Calculated properties

When orthorhombic Ag3Al2La3 (Cmcm) is calculated with r2SCAN meta-GGA, the atomic volume is 25.4 A^3/atom.
When monoclinic MnS6WZn2 (C2) is calculated with r²SCAN+rVV10, the atomic volume is 22.6 A^3/atom.
We ran DFT (PBEsol) on monoclinic tricobalt tetraselenide and found that its atomic volume is 15.3 A^3/atom. Measurements on it find a volume of 16.40 Å³/atom (diffraction).
We ran r2SCAN meta-GGA on monoclinic MnMoO6 (Pc) (ISPIN = 1) and found that its atomic volume is 11.8 A^3/atom.
When monoclinic Cu4O3Zn (P2/m) is calculated with r2SCAN meta-GGA, the atomic volume is 11.2 A^3/atom.
We ran r2SCAN meta-GGA on orthorhombic FO2Te (Imm2) and found that its atomic volume is 15.0 A^3/atom.
We ran r²SCAN+rVV10 on triclinic AlBi2O5 (P-1) and found that its atomic volume is 13.1 A^3/atom.
When tetragonal Ge2O5Ti2 (P-4m2) is calculated with r²SCAN+U, the atomic volume is 13.1 A^3/atom.
We ran r2SCAN meta-GGA on Ag3AlGe2 (Pmma) and found that its atomic volume is 18.9 A^3/atom.
We ran r²SCAN+rVV10 on monoclinic GaMoNbO7 (Cc) and found that its atomic volume is 11.3 A^3/atom.
We ran r2SCAN meta-GGA on orthorhombic As2Mn (Pnnm) and found that its atomic volume is 18.5 A^3/atom.
We ran r2SCAN meta-GGA on hexagonal MoN2Nb (P-6m2) and found that its atomic volume is 10.5 A^3/atom.
When rhombohedral Cd8Nb5O28Os3 (R-3m) is calculated with r2SCAN meta-GGA, the atomic volume is 12.5 A^3/atom.
We ran r2SCAN meta-GGA on monoclinic BiNbO4 (bismuth orthoniobate) (Cc) and found that its atomic volume is 19.9 A^3/atom. Experiment gives BiNbO4 (P-1) a volume of 13.55 Å³/atom (diffraction).
We ran r2SCAN meta-GGA on tetragonal H6Hf2Sr (P4/nmm) and found that its atomic volume is 10.3 A^3/atom.
We ran HSE06 hybrid DFT on monoclinic CeCl6Mn (P2/c) and found that its atomic volume is 27.8 A^3/atom.
When trigonal CoRu2 (P-3m1) is calculated with r2SCAN meta-GGA, the atomic volume is 12.8 A^3/atom.
We ran r²SCAN+rVV10 on HgZn2O3 (P-62m) and found that its atomic volume is 14.2 A^3/atom.
When orthorhombic LaN3Sc2 (Imm2) is calculated with r2SCAN meta-GGA, the atomic volume is 13.7 A^3/atom.
We ran r²SCAN+U on orthorhombic ZrO2 (zirconium(IV) oxide) (Pbcn) and found that its atomic volume is 12.4 A^3/atom. When ZrO2 (P21/c) is measured, the volume is 11.74 Å³/atom (diffraction).
We ran r2SCAN meta-GGA on orthorhombic MnPdPt (Pnma) and found that its atomic volume is 14.8 A^3/atom.
When Sr2SnC3 (Pmm2) is calculated with r²SCAN+rVV10, the atomic volume is 20.5 A^3/atom.
When BiSbS (C2/m) is calculated with r²SCAN+rVV10, the atomic volume is 28.2 A^3/atom.
We ran r²SCAN+rVV10 on tetragonal F7GaGe (P42/mmc) and found that its atomic volume is 15.6 A^3/atom.